Calculated properties

cubic BaTiO3 in Pm-3m / DFT (PBE) / volume 13 Å³ per atom; vs observed: volume 12.86 Å³/atom (diffraction)
hexagonal Ti2NCl (11-20) in P-6m2, hexagonal, film 7.5 angstroms in thickness / DFT (PBE) / work function 3.3 eV
hexagonal intermetallic RhCo (11-20) in P-6m2, hexagonal, film 6.5 angstroms in thickness / DFT (PBEsol) / mean distance to the nearest neighbour 2.446 Å / distance between the film's outermost nuclei 5.179 Å / shortest distance between two atoms 2.365 Å
TiAl3, (100) film, about 10 Å thick, with Ag for the outermost Al / RPBE / magnetic moment 0.1 μB per atom